Calculated properties

Crystal & Space group & Functional & Result & observed \\
\hline
Ag2CdGeS4 & Pna21 & HSE06 hybrid DFT & theoretical least direct gap 2.02 eV; theoretical band gap with spin-orbit coupling 2.01 eV; density 4.71 g/cm³; energy above competing phases -16 meV/atom & band gap = 2.32 eV (UV/vis/NIR diffuse reflectance), density = 4.827 g/cm³ (orthorhombic, Pna2_1, X-ray density) \\
wurtz-stannite Li$_{2}$CdSnS$_{4}$ & - & HSE06 hybrid DFT & theoretical least direct gap 3.09 eV; theoretical band gap with spin-orbit coupling 3.07 eV & optical gap = 3.26 eV (diffuse-reflectance spectroscopy), band gap = 3.26 eV (orthorhombic) \\
monoclinic rubidium tantalate & - & HSE06 hybrid DFT & theoretical least direct gap 5.28 eV; density 6.24 g/cm³; energy above competing phases -21 meV/atom & - \\
Ba$_{2}$CuZr$_{3}$F$_{20}$ & P1 & HSE06 hybrid DFT & theoretical least direct gap 3.88 eV & - \\
KAsBr$_{4}$ & C2/c & HSE06 hybrid DFT & theoretical least direct gap 3.55 eV; theoretical band gap with spin-orbit coupling 3.48 eV & - \\
NaBi$_{5}$Nb$_{4}$O$_{18}$ & Cm & HSE06 hybrid DFT & theoretical least direct gap 4.08 eV & Na0.5Bi2.5Nb2O9 (alloy, Aurivillius, Cmc21): optical gap = 3.46 eV (ceramic, 298 K, Tauc-Lorentz gap, spectroscopic ellipsometry) \\
alpha-selenium(IV) oxide & - & HSE06+D3 & theoretical least direct gap 5.46 eV; theoretical band gap with spin-orbit coupling 5.18 eV; density 4.27 g/cm³; energy above competing phases -202 meV/atom & density = 4.162 g/cm³ (selenolite) \\
Li$_{4}$GaF$_{7}$ & P-1 & HSE06 hybrid DFT & theoretical least direct gap 8.88 eV & - \\
CuHg$_{2}$GaTe$_{4}$ & Pmn2$_{1}$ & HSE06 hybrid DFT & theoretical least direct gap 0.63 eV; theoretical band gap with spin-orbit coupling 0.38 eV & - \\
GaNbO$_{4}$ (gallium niobate) & C2/m & HSE06 hybrid DFT & theoretical least direct gap 5.53 eV; density 5.07 g/cm³; energy above competing phases -14 meV/atom & - \\
MgTa$_{2}$O$_{6}$ (magnesium tantalate) & Pbcn & HSE06 hybrid DFT & theoretical least direct gap 5.86 eV & MgTa2O6 (P42/mnm): band gap = 4.28 eV (absorption edge in optical transmission) \\
K$_{3}$BP$_{2}$ & C2/c & HSE06 hybrid DFT & theoretical least direct gap 2.59 eV & - \\
InGeS$_{3}$ & P-31m & HSE06 hybrid DFT & theoretical least direct gap 2.65 eV & - \\
O3-potassium chromium disulfide & - & HSE06 hybrid DFT & theoretical least direct gap 2.90 eV & - \\
SnO & Pmn21 & HSE06 hybrid DFT & theoretical least direct gap 2.77 eV; theoretical band gap with spin-orbit coupling 2.00 eV & SnO (P4/nmm): smallest direct gap = 2.27 eV, band gap = 0.7 eV \\
Rb$_{2}$CdSnTe$_{4}$ & I-42m & HSE06 hybrid DFT & theoretical least direct gap 1.83 eV; theoretical band gap with spin-orbit coupling 1.27 eV & - \\